[GGA-PBEsol] CuAu-ordered In₀.₅Ga₀.₅P (P-4m2, no. 115), +1.5% biaxial strain parallel to (001): Voigt–Reuss–Hill shear modulus = 39.82 GPa, polycrystalline Young's modulus (Hill) = 100.4 GPa, C11 = 128.3 GPa, C12 = 28.11 GPa, C13 = 53.85 GPa
[LDA] YPtSb (F-43m), at 1 GPa: volume per atom = 22.5 Å³ per atom [measured: YPtSb (F-43m) at ambient pressure: volume 23.05 Å³/atom (diffraction)]
[GGA-PBEsol] hexagonal CdSe: calculated energy gap = 0.50 eV [measured: band gap 1.8 eV (295 K)]
[GGA-PBEsol] InGaAlP₃ (P3m1, no. 156), +2.4% uniaxial deformation along [0001]: calculated energy gap = 1.00 eV
[r²SCAN] BeZnS₂ (P-4m2, no. 115), -0.5% uniaxial deformation along [100]: directional harmonic mean hole mass ⟨1/m_h*⟩⁻¹ = 0.460 m_e, strain-induced change in total energy = 0.183 meV/atom, uniaxial normal stress (compression negative) = -0.648 GPa
[PET-OMAD-S (machine-learned potential)] ordered ZnSe₀.₅S₀.₅ (P-4m2, no. 115): Voigt–Reuss–Hill shear modulus = 30.75 GPa, polycrystalline Young's modulus (Hill) = 80.37 GPa, ω_max(Γ) of the simulation cell = 299.3 cm^-1, mixing energy relative to ZnSe and ZnS in the F-43m structure = 8.936 meV/atom, ν_VRH = 0.307, longitudinal sound velocity v_l (polycrystalline) = 4.775 km/s
[LDA] rock-salt SrSe (Fm-3m): conduction-band effective mass = 0.36 m_e
[PET-OMAD-S (machine-learned potential)] gamma TiAl: volume per atom = 15.8 Å³ per atom
[PET-MAD-S 1.6 (machine-learned potential)] Ba2CuO2Cl (R-3m): volume per atom = 25.1 Å³ per atom [measured: volume 24.99 Å³/atom (diffraction)]
[r²SCAN] fcc Ir (Fm-3m): bulk elastic modulus = 378 GPa [measured: bulk modulus 360 GPa (fcc, powder, 298 K, XRD compression EoS fit)]
[r²SCAN] ScAl₃ (Pm-3m, no. 221), constrained to the ScPt₃ lattice: density of states within about 0.2 eV of the Fermi energy = 0.263 states/eV per atom, average Fermi velocity = 8.812 10⁵ m/s, ħω_p (directional average) = 6.120 eV, (ρλ)_avg over directions = 12.63 10⁻¹⁶ Ω m²
[GW (G0W0 from PBE)] rock-salt RbF (Fm-3m), at 1 GPa: calculated smallest direct gap = 9.283 eV [measured: RbF (Fm-3m) at ambient pressure: band gap 10.0 eV (approximate value)]